Computed values

Compound & Symmetry & System & Method & Remark & Result & experiment \\
\hline
Co7Ir & P-6m2 & - & MACE-MPA-0 (machine-learned potential) & - & lowest optical phonon at the zone centre (negative if imaginary) 104.9 cm⁻¹ & - \\
Ca5N2SeS & Cm & - & DFT (PBEsol) & - & energy of formation -1.38 eV per atom & - \\
KAgO2 & Pmmm & - & DFT (PBEsol) & - & calculated band gap 0.67 eV & - \\
CuScSe2 & P3m1 & - & PET-OMat-S (machine-learned potential) & - & bulk modulus 70 GPa & - \\
MgHg$_{4}$Zn$_{3}$Se$_{8}$ & P3m1 & - & HSE06 hybrid DFT & - & calculated smallest direct gap 0.826 eV & - \\
Cu2ZnGeSe4 & Fmm2 & - & r2SCAN meta-GGA & - & volume 21.8 Å³ per atom & Cu2ZnGeSe4 (I-42m): volume = 21.73 Å³/atom (diffraction) \\
Sr$_{3}$Al$_{3}$Si$_{2}$SbO$_{14}$ & P321 & - & CHGNet 0.3.0+D3(BJ) (machine-learned potential) & - & lowest optical phonon at the zone centre (negative if imaginary) 71.34 cm⁻¹ & - \\
Ca$_{4}$O$_{3}$ & R$\bar{3}$m & pressurized to 4 GPa & mBEEF & - & calculated band gap 0.17 eV & - \\
Cr$_{2}$NiSn$_{3}$ & Cmmm & - & DFT (PBEsol) & doubtful & spin polarisation near the Fermi level -11.35 % & - \\
PbMgSe$_{2}$ & Pmmn & - & vdW-DF3-opt2 & - & hole mass (harmonic mean over directions) 0.215 m_e & - \\
ordered PbS$_{0.25}$Se$_{0.75}$ & Cmmm & - & DFT (PBEsol) & - & shear modulus (Hill average) 30.90 GPa; Young's modulus (Hill average) 78.23 GPa; Poisson's ratio (Hill average) 0.266; longitudinal speed of sound in a polycrystal 3.431 km/s; transverse speed of sound in a polycrystal 1.938 km/s; elastic Debye temperature 212.1 K & - \\
Mg$_{2}$Sc$_{6}$O & Fm$\bar{3}$m & - & HSE06 hybrid DFT & - & volume 21.0 Å³ per atom & - \\
PbGe$_{3}$ & P$\bar{4}$m2 & ε$_{biax}$ = +1% in the (110) plane & r2SCAN meta-GGA & - & calculated band gap 0.00 eV & - \\
Zr$_{2}$Co$_{2}$Li & Immm & - & MS2 & - & volume 15.3 Å³ per atom & - \\
GdH$_{3}$ & P6$_{3}$/mmc & ε$_{biax}$ = +2% in the (0001) plane & DFT (PBEsol) & - & lattice constant a 3.754 Å; lattice constant c 6.552 Å; density 6.657 g/cm³; mean distance to the nearest neighbour 2.085 Å; shortest distance from H to its first shell of neighbours 2.002 Å; longest distance from H to its first shell of neighbours 2.514 Å & unstrained GdH3 (LaF3 type (tysonite), P63/mmc): a = 3.73, c = 6.71 Å; unstrained GdH3 (hexagonal): density = 6.57 g/cm³ \\
AgZn$_{2}$ScSe$_{4}$ & Pm & - & HSE06 hybrid DFT & - & calculated band gap 1.90 eV & - \\
Al$_{2}$Ga$_{3}$N$_{3}$As$_{2}$ & C2 & +3% (001) biaxial strain, out-of-plane dimension fixed & HSE12 & - & calculated band gap 1.99 eV & - \\
HfMnPt$_{2}$ & P4/mmm & - & MS2 & - & net moment 0.74 μB per atom & - \\
MgScInSiO$_{6}$ & R3 & - & mBJ & - & mean electron mass 0.52 electron masses & - \\
Cs4CdSc2Cl12 & R-3m & +1.12% shear strain between [11-20] and [1-100] & DFT (PBEsol) & doubtful & mean electron mass 1.87 electron masses & - \\
CaMn$_{3}$SiGe$_{3}$O$_{12}$ & R$\bar{3}$ & lattice parameters set to CaCu$_{3}$SiGe$_{3}$O$_{12}$ values & HSE06 hybrid DFT & - & largest spin moment on one atom 4.362 μB & - \\
KO & Cmce & +1.5% uniaxial strain along [100] & DFT-LDA & - & hole mass (harmonic mean over directions) 3.528 m_e; energy relative to the unstrained cell 0.748 meV/atom; uniaxial stress, positive in tension 0.922 GPa & - \\
Bi$_{2}$S$_{3}$O$_{10}$ & C2/c & lattice parameters set to Bi$_{2}$Se$_{3}$O$_{10}$ values & r2SCAN meta-GGA & - & mean electron mass 1.80 electron masses & - \\
GdSn3 & P4/mmm & -0.5% uniaxial strain along [110] & CHGNet 0.3.0 (machine-learned potential) & - & energy relative to the unstrained cell -0.035 meV/atom; uniaxial stress, positive in tension 0.058 GPa & - \\
CoPt & P4/nmm & - & DFT (PBEsol) & - & lowest optical phonon at the zone centre (negative if imaginary) 90.54 cm⁻¹ & - \\
InB7P6As2 & P3m1 & +1.6% biaxial strain in the (0001) plane, other dimensions held & DFT-LDA & - & density of states within about 0.4 eV of the Fermi level 0.122 states/eV per atom & - \\
In$_{2}$GaP$_{2}$As & Imm2 & - & WC & - & calculated smallest direct gap 0.364 eV & - \\
USbAsO$_{6}$ & - & 2D slab, biaxial in-plane strain ε = +3% & r²SCAN+D3(BJ)+SOC & - & calculated band gap 1.98 eV & - \\
Sr$_{4}$Ca$_{2}$SnGeTe$_{8}$ & C2/m & - & mBEEF & doubtful: it includes the strain energy of another functional's geometry & energy of formation -1.41 eV per atom & - \\
KBaAs & F$\bar{4}$3m & - & DFT (PBEsol) & - & volume 38.2 Å³ per atom & - \\
RuCuZn2 & Fm-3m & - & DFT (PBEsol) & - & density of states within about 0.4 eV of the Fermi level 0.447 states/eV per atom & - \\
bcc Ta & - & - & BEEF-vdW & - & density of states within about 0.2 eV of the Fermi level 1.387 states/eV per atom; mean Fermi velocity 5.726 10⁵ m/s & - \\